DFT results

HSE12s gives CaZr2Ir2 in Fmmm a volume of 22.3 Å³ per atom. MACE-MPA-0+D3(BJ) (machine-learned potential) predicts that 2H-WS2 (+1.12% shear strain between [11-20] and [0001]) has a lowest optical phonon at the zone centre (negative if imaginary) of 20.41 cm⁻¹. DFT-HSE06 predicts that FeRbO3 in R-3m has a theoretical band gap of 0.00 eV. DFT-HSE06 gives ZnCeLaCa in I4/mmm (remark: doubtful: it relaxed to a cell whose proportions differ from the given one's by over 8%) a density of states within about 0.2 eV of the Fermi level of 0.628 states/eV per atom, a spin polarisation near the Fermi level of 11.03 % and a largest spin moment on one atom of 1.020 μB. DD-r²SCANH predicts that BeNaP in P6_3/mmc has a theoretical smallest direct gap of 2.975 eV. DD-r²SCANH gives Cs3KAu2AsP in Pm a theoretical band gap of 1.78 eV. DFT-HSE06 gives YGaAl2N4 in Pmm2 a bulk modulus of 172 GPa. DFT-r2SCAN gives CoCa2O3 in Immm a volume of 12.2 Å³ per atom. As measured, CoCa2O3 (Cm) has a volume of 19.71 Å³/atom (diffraction).